Within HSE06, TaIrSn in F-43m is found to have a computed minimum vertical gap between the valence and conduction bands of 2.34 eV, a crystallographic density Dx of 13.86 g cm⁻³ and a formation energy ΔEcp relative to the most competing phases of -194 meV atom⁻¹. When it is measured, the smallest direct gap is 2.4 eV (powder, diffuse reflectance). The (110) surface of Tl2CdSiTe4 in I-42m was studied in r²SCAN, where its E_surf equals 0.15 J/m2. Na₅(BrO₃)₄F·2H₂O in No. 79 was studied in r2SCAN+rVV10, where its formation enthalpy equals -0.85 eV per atom. Within r²SCAN, Sr₃Mg₂CdZn₃Sb₆ in No. 157 is found to have a crystallographic density Dx of 5.18 g cm⁻³, a formation energy ΔEcp relative to the most competing phases of 13 meV atom⁻¹ and an atomization energy per atom of 2.68 eV per atom. metaboric acid (HBO₂) in No. 5 was studied in r²SCAN, where its dh equals 5.5 pC/N, its lowest principal piezoelectric d coefficient (E ∥ polar axis) equals -5.6 pC/N, its highest piezoelectric charge constant in shear equals 35.5 pC/N, its maximum thickness-shear electromechanical coupling coefficient k² equals 28.3 % and its sensor FOM (clamped thin film) equals 25.0 GV/m. rocksalt thorium monocarbide was studied in r²SCAN, where its crystallographic density Dx equals 10.51 g cm⁻³, its formation energy ΔEcp relative to the most competing phases equals -2 meV atom⁻¹, its atomization energy per atom equals 7.19 eV per atom and its density of states at the Fermi level equals 0.40 per eV per atom. Experiment gives it a density of 10.65 g/cm³ (given as specific gravity) and a cohesive energy of 1435 kJ/mol (heats of formation). a (100)-oriented CuZn₂GaSe₄ surface in No. 82 was studied in r²SCAN, where its E_surf equals 0.89 J/m2. Within AMSET without the carriers' screening of phonons (r2SCAN's bands fitted to HSE06's, with spin-orbit coupling), rhombohedral germanium telluride (temperature: 300, bands: hse06, carriers: electrons, doping: 19) is found to have a relative contribution of polar optical phonons to electron scattering in the pure crystal at 300 K of 65 %, a polar optical phonon scattering rate of electrons in the pure crystal at 300 K of 12.1 per ps, a σ (AMSET, ne = 10¹⁹ cm⁻³, T = 300 K) of 737 S/cm and a Seebeck coefficient calculated with AMSET at 300 K and an electron concentration of 10¹⁹ cm⁻³ of -199 μV/K.